Crystal; Symmetry; Case; Functional; Remark; Atomic volume [Å³/atom]; experiment
YCoIn5; P4/mmm; +2.4% uniaxial strain along [001]; r²SCAN; -; 22.3; -
Hf3SiC; No. 63; biaxially strained by -0.8% in the (001) plane; PET-OMAD-S (machine-learned potential); -; 15.9; -
TaNb2MoS8; Pmm2; at 1.5 GPa; rev-vdW-DF2; -; 18.4; -
PtNiGe4; No. 18; -; MACE-MPA-0 (machine-learned potential); -; 17.1; -
Ba3SiCl2; No. 71; -; PBEsol; -; 34.0; -
C18Br6; No. 43; -; HSE06+D3(BJ); -; 19.3; volume 19.28 Å³/atom (150 K, diffraction)
Al6NiTi; No. 5; -; MEAM (force field); -; 15.2; -
BaSrAg2Au2Sn2Se8; P2; -1% biaxial strain in the (001) plane; HSE06; -; 28.9; -
Cd3Hg2ZnTe6; Cm; -1.5% biaxial strain in the (001) plane; PBEsol; -; 32.7; -
C15 Co2Zr; No. 227; biaxially strained by +1.5% in the (001) plane; HSE12; -; 13.3; unstrained Co2Zr (Fd-3m): volume 13.89 Å³/atom (diffraction)
Cu3CaO4; No. 223; -; LDA; -; 10.1; -
Cu3Au-type Ir3Zr; -; -; PBEsol; -; 15.2; volume 15.33 Å³/atom (diffraction)
Ba2IrO6; Fm-3m; -; PET-OMat-S (machine-learned potential); -; 15.9; -
niobia; No. 62; -; r²SCAN; -; 14.1; Nb2O5 (C2/c): volume 11.91 Å³/atom (diffraction)
CdCu2SiTe4; No. 5; -; PBEsol+D3(BJ); -; 26.3; -
Fe5Ge2; No. 12; FM; r²SCAN; -; 12.5; -
WMoHfN3; No. 44; -; PBEsol; -; 11.0; -
inverse Heusler CoFe2Ge; -; biaxially strained by -1% in the (110) plane; MACE-MPA-0 (machine-learned potential); -; 11.7; -
Al3GaNAs3; No. 156; -; PET-OMAD-S (machine-learned potential); -; 19.4; -
Zn2AgPt3; No. 123; -; PET-OMAD-S (machine-learned potential); -; 14.5; -
Mn3SeO8; P2; -; SevenNet-l3i5 (machine-learned potential); not the ground state; 10.5; -
indium(III) fluoride; No. 167; biaxially strained by +0.75% in the (0001) plane; optB88-vdW; -; 14.3; unstrained InF3 (R-3c): volume 15.19 Å³/atom (diffraction)
Cu2Ti2Co; No. 164; -; PBEsol; -; 13.1; -
W3B4; Immm; -; PBEsol; -; 9.6; -
Ni3HfSi4; No. 6; biaxially strained by -3% in the (010) plane; r²SCAN; -; 13.2; -
montroydite (mercury oxide); No. 62; uniaxially strained by -1.5% along [100]; PBEsol+D3(BJ); doubtful: it relaxed to a cell whose proportions differ from the given one's by over 8%; 14.3; unstrained HgO (Pnma): volume 16.07 Å³/atom (diffraction)
hexagonal barium titanium selenide; -; uniaxially strained by -1% along [0001]; rMS-RPBEl; -; 26.9; -
ordered Cd0.5Zn0.5O; No. 156; uniaxially strained by -0.5% along [1-100]; PBEsol; -; 13.9; -
UCoGe; P63/mmc; -; MACE-MPA-0 (machine-learned potential); -; 16.7; -
Cd4FeHf; No. 216; -; r²SCAN; not the ground state; 20.0; -
Ag2K2Rb2AsP; No. 1; P1 site ordering, fraction of unlike pairs = 50%; MACE-MPA-0 (machine-learned potential); -; 31.1; -
Al5GaInP7; No. 160; biaxially strained by -1% in the (0001) plane; PBEsol; -; 20.8; -